Crystal; Space group; System; Method; Remark; Result; expt.
Zr4TiC5; C2/m; (100) surface, 4.7 Å film; PET-MAD-S 1.6 (machine-learned potential); -; surface energy 3.95 J/m²; -
hexagonal La2O3; P-3m1; neutral La interstitial, 30-atom cell; PBEsol; -; largest shift of a host atom 0.288 Å; -
AsSbBr3I3; -; sheet; revPBE; doubtful; electron affinity 3.83 eV; -
GaAl2N2As; I-4m2; (100) surface, 6.8 Å film; r2SCAN; -; work function 3.50 eV; -
(111) antifluorite Li2Se surface; -; thickness t = 13.7 Å; SCAN; -; surface energy 0.35 J/m²; -
LiBr; I4/mmm; Se substituting for Br, under +2% of biaxial strain in the (001) plane, 1 in 16; revPBE; doubtful: it includes the strain energy of another functional's geometry; substitution energy 2.55 eV; -
TiCoGe; P31m; neutral B interstitial, 27-atom cell, from the pure elements; PBE; -; formation energy 1.55 eV; -
Ruddlesden–Popper Cs2CdCl4; I4/mmm; (100) surface, 5.4 Å film; PET-OMat-S (machine-learned potential); -; surface energy 0.10 J/m²; -
As2Se3; -; neutral As vacancy (6-fold site) in a sheet, 30-atom cell, Se-rich; PW91; doubtful: it includes the strain energy of another functional's geometry; formation energy 1.87 eV; -
(11-20) trigonal InAl2P3 surface; P3m1; thickness t = 8.0 Å; PBE; -; ionization energy 5.60 eV; -
(010) orthorhombic MgSiP2 surface; Pna21; thickness t = 4.0 Å; PBEsol; -; surface energy 0.72 J/m²; -
(010) monoclinic TaVO5 surface; P21/m; thickness t = 9.3 Å; HSE06; -; electron affinity 4.78 eV; -
monoclinic MgGe2O5; Pc; -; SevenNet-0 (machine-learned potential); -; bulk modulus 78 GPa; -
(100) orthorhombic TiPdSi2 surface; Pmn21; thickness t = 5.9 Å; PBEsol; -; surface energy 1.40 J/m²; -
ordered In0.5Al0.5N; -; (11-20)-cut slab, around 8 Å in thickness, indices relative to the ordered structure's axes, outermost In exchanged for Y; PBEsol; -; electron affinity 2.22 eV; -
trigonal Ti3Ir3GeSi2; P3; -; r2SCAN; -; density of states within about 0.4 eV of the Fermi level 0.600 states/eV per atom; -
PdNiSi2; -; (010) film, about 12 Å thick (on the ordered crystal's own axes), with Pt for the outermost Pd; optB88-vdW; -; work function 4.66 eV; -
rock-salt YN; Fm-3m; (001) surface, 12.1 Å film; RPBE; -; theoretical smallest direct gap 0.220 eV; bulk YN (Fm-3m): smallest direct gap = 1.45 eV (powder, optical absorption edge)
triclinic TeSe5; P1; neutral antisite Te on the Se sublattice (Te_Se) (site 2 of 6), Te-rich environment, 36 atoms per supercell; PBE+D3; doubtful: it includes the strain energy of another functional's geometry; formation energy 0.15 eV; -
(11-20) monoclinic ordered In0.6Ga0.4As surface; Cm; thickness t = 4.2 Å; r2SCAN; -; surface energy 0.47 J/m²; -
(110) L21 VCo2Al surface; -; thickness t = 8.0 Å; PET-OMat-S (machine-learned potential); -; surface energy 2.19 J/m²; -
trigonal ordered SnS1.5Te0.5; P3m1; -; PBE+D3(BJ); -; "lattice constant a 3.753 Å; lattice constant c 11.99 Å"; -
wurtzite ZnSe; P63mc; (10-10) surface, 13.8 Å film; PBE; -; electron affinity 3.93 eV; ZnSe (F-43m): electron affinity = 4.09 eV (300 K)
KF; -; (110)-cut slab, ~11 Å thick, outermost K replaced by Ag; HSE06; -; electron affinity 3.70 eV; -